Q: What does DFT (PBEsol) give for AlB2-type magnesium diboride (pressure: 10 GPa)?
A: The density of electronic states g(E) within roughly 0.2 eV on either side of the Fermi level is 0.225 states/eV per atom, the Fermi-surface average of vF is 8.614 10⁵ m/s, the orientationally averaged unscreened plasma frequency is 7.377 eV, the Drude plasma frequency for light polarized in the basal plane is 7.463 eV, the ħω_p,c is 7.202 eV and the (ρλ)_avg over directions is 8.515 10⁻¹⁶ Ω m².
Measurements on MgB2 (P6/mmm) find a plasma energy of 6.3 eV (roughly, along c, from the spectral weight below 1.7 eV, at room temperature, by ellipsometry and reflectivity, on a single crystal). Measurements on MgB2 (P6/mmm) at ambient pressure find a plasma energy of 6.3 eV (in the basal plane, 295 K, ellipsometry and reflectivity).

Task: estimate the rev-vdW-DF2 result for hcp zinc (P6_3/mmc) (+3.6% [11-20] uniaxial strain, lateral dimensions fixed).
Answer: density of electronic states g(E) within roughly 0.2 eV on either side of the Fermi level 0.215 states/eV per atom, Fermi-surface average of vF 13.50 10⁵ m/s and axial stress under uniaxial loading (tensile positive) 4.944 GPa